compound, symmetry, system, observed, theory, remark, result
zircon lutetium orthovanadate, -, -, "bulk modulus = 147 GPa (powder, high-pressure X-ray diffraction in methanol-ethanol)", DFT-r2SCAN, -, bulk modulus B0 151 GPa
Ag1 B1 Hg2 S4, "Pmn21, #31", -, -, "an optimally tuned hybrid (PBE-based, with a spin-orbit correction)", -, calculated lowest direct band gap minus fundamental band gap from the optimally tuned hybrid 0.00 eV
Ti2Al2N, P-3m1, (0001) surface, -, the study of adsorption in HSE06 (starting from r2SCAN's structures), -, Ead of H using HSE06 -0.08 eV; Ead of N using HSE06 -1.89 eV; HSE06 adsorption energy of H relative to that of N 1.81 eV
N5 Nb3 Zr1, "Cm, #8", -, -, DFT-r2SCAN, -, enthalpy of formation -1.36 eV atom⁻¹
Ca1 O8 Sr1 U2, "P21/m, #11", -, -, DFT-r2SCAN, -, enthalpy of formation -3.46 eV atom⁻¹
Al3 Be1 C36 Li1 Si33, "Cm, #8", -, -, r2SCANh, -, calculated energy gap 2.90 eV
CsLaThTiO6, P4/nmm, -, -, DFT-r2SCAN, -, atomic volume 16.0 Å³/atom
Al1 Ca2 Pd7, "P4/mmm, #123", -, -, DFT-r2SCAN, -, G 41 GPa; Young modulus 111 GPa
Mg1 Mo1 N2, "P-6m2, #187", -, -, DFT-HSE06, -, calculated smallest valence-to-conduction band separation at the same k-point 1.68 eV; calculated Eg^SOC 0.74 eV
Hf7TeO16, Pc, -, -, DFT-r2SCAN, -, bulk modulus B0 188 GPa
Cs1 H1 Mg2 O12 Rh1 Sb3, "P-1, #2", -, -, DFT-HSE06, -, calculated smallest valence-to-conduction band separation at the same k-point 3.09 eV
Pb1 Pt1 Zr1 (111), "F-43m, #216", -, -, r2SCAN+rVV10, -, surface energy 1.75 J/m^2
Al4 Au5 Ir9 Mn8 (010), "Cmmm, #65", -, -, DFT-r2SCAN, "on (010), next to Au", activation barrier Ea for dissociative adsorption of H2O(g) calculated with the r2SCAN functional 1.75 eV; r²SCAN co-adsorption energy of adjacent H2O fragments 1.10 eV
C1 Th2, "R-3m, #166", -, -, r2SCAN+D4, -, bulk modulus B0 59 GPa
Cs1 Cu2 P1 S4, "Pmn21, #31", -, -, DFT-r2SCAN, -, enthalpy of formation -0.60 eV atom⁻¹
Ac1 Al8 Sr3, "Pmma, #51", N_i center, -, DFT-r2SCAN, -, binding energy Eb of one inserted N atom 1.85 eV; partial atomic volume of a single added N atom 8.8 Å3; change in the cell's net magnetic moment due to a single nitrogen interstitial -1.44 Bohr magnetons
LaAlN2, Pna21, -, -, DFT-r2SCAN, -, r2SCAN-calculated ε_inf 6.32
Bi2 Br10 Ca1 Cd1 I2 Mg1, "C2, #5", Pb_Bi center, -, "r2SCAN+rVV10, against HSE06's band edges", -, acceptor level above the VBM 1.14 eV; deepest defect level measured from the nearest band edge 1.14 eV; acceptor-related emission peak energy 1.80 eV; classical barrier for nonradiative carrier capture 1.59 eV
In3 O2 Y7, "I4/mmm, #139", -, -, DFT-r2SCAN, -, atomic volume 23.7 Å³/atom
Zr2PbO, P-3m1, -, -, DFT-r2SCAN, -, enthalpy of formation -1.37 eV atom⁻¹
zirconium mononitride (ZrN), "P63/mmc, #194", no spin, "ZrN (Fm-3m): formation enthalpy = -365.3 kJ/mol, or -1.8928 eV/atom (298.15 K)", DFT-r2SCAN, -, enthalpy of formation -1.95 eV atom⁻¹
trisodium borate (Na3BO3), "P63/m, #176", (0001) surface plane, -, DFT-r2SCAN, -, surface energy 0.38 J/m^2
O33 V1 W11, "P1, #1", -, -, r2SCAN+U, -, calculated energy gap 0.00 eV
B1 Ge1 Ni4, "Pnma, #62", -, -, DFT-r2SCAN, -, net magnetization 0.00 μB/atom